DFT results

At the r²SCAN level, the (023) face of HfTi<sub>2</sub>Si<sub>6</sub> (Cmcm, no. 63) shows a WF of 4.85 eV.
According to r²SCAN, CoFe<sub>23</sub>SbS<sub>47</sub> (Pm, no. 6) has an atomic volume of 13.6 Å³/atom.
At the HSE level, hieratite (K<sub>2</sub>SiF<sub>6</sub>) shows a computed direct band gap of 9.92 eV. In the lab, it shows an optical gap of 9.6 eV (powder, 7.3 K, exciton peak in synchrotron VUV luminescence excitation spectrum).
According to band alignment (HSE06, as a correction to r²SCAN), the (211) face of pyrochlore Lu<sub>2</sub>Ge<sub>2</sub>O<sub>7</sub> (against: GaAs) (remark: a learned potential puts a cut that couldn't be used 0.41 J/m² lower) has a ΔE<sub>c</sub> relative to GaAs (HSE06) of 1.28 eV, a hole barrier height Φ<sub>h</sub> from GaAs (HSE06) of 2.56 eV and a HSE06 barrier min(Φ<sub>e</sub>, Φ<sub>h</sub>) for injection from GaAs at the most stable surface of 1.28 eV.
At the r²SCAN+rVV10, against HSE06's band edges level, Se-site As in KPrSe<sub>2</sub> (R-3m, no. 166) (remark: 4f levels left out) shows a dopant acceptor level above the VBM of 1.17 eV.
At the HSEsol level, normal spinel Mg<sub>2</sub>SnO<sub>4</sub> shows a magnetization M of 0.00 μB per atom.
At the r²SCAN level, Sr<sub>2</sub>CoVAsO<sub>3</sub> (P4/nmm, no. 129) shows a bulk elastic modulus of 105 GPa.
At the r²SCAN level, the (100) surface of ZrAg3 (I4/mmm) shows a specific surface energy of 1.34 J m⁻².
At the r²SCAN level, AgInSnSeS<sub>3</sub> (Ima2, no. 46) shows a magnetization M of 0.00 μB per atom.
At the r²SCAN+rVV10, against HSE06's band edges level, Sb on Te's site in antifluorite Li2Te (Fm-3m) shows a position of the defect's donor level below E<sub>CBM</sub> of 2.78 eV, an acceptor level above the VBM of 1.12 eV, an energy separation between the deepest defect level and the nearest band edge of 1.12 eV, an acceptor-related photoluminescence band maximum ħω_max of 1.63 eV and a classical capture barrier of 1.54 eV.
According to r²SCAN, the (10-14) face of Zr<sub>5</sub>Si<sub>2</sub>C<sub>2</sub>N<sub>6</sub> (R-3m, no. 166) has a specific surface energy of 2.04 J m⁻².
According to r²SCAN, Ti2GeSi3 (Pmma) has an enthalpy of formation of -0.51 eV per atom.